Computed values

## Ba₂WO₅ (barium tungsten oxide) (Pnma), P(O) (site 3 of 4), sublattice concentration 1/20
HSE06 hybrid DFT results
remark: doubtful: a missing or small moment may come from starting with too little spin, or none
calculated widest gap near the Fermi level: 1.484 eV
net spin moment of the cell: 0.000 μB
largest spin moment on one atom: 0.000 μB
experiment: undoped Ba2WO5 (Pnma): band gap = 3.9 eV (powder, UV-vis diffuse reflectance)

## intermetallic Co₂Ga₂Sn (P3̄m1), (0001) face, 9.7 Å slab
mBEEF results
work function: 4.8 eV

## Cs₃YF₆ (cesium yttrium fluoride) (P1̄), Vac(F)[0] (site 3 of 3), 30-atom simulation cell
DFT (PBEsol) results
net spin moment of the cell: 1 μB

## B2 VRu (Pm-3m)
AM05 results
density of states within about 0.4 eV of the Fermi level: 1.695 states/eV per atom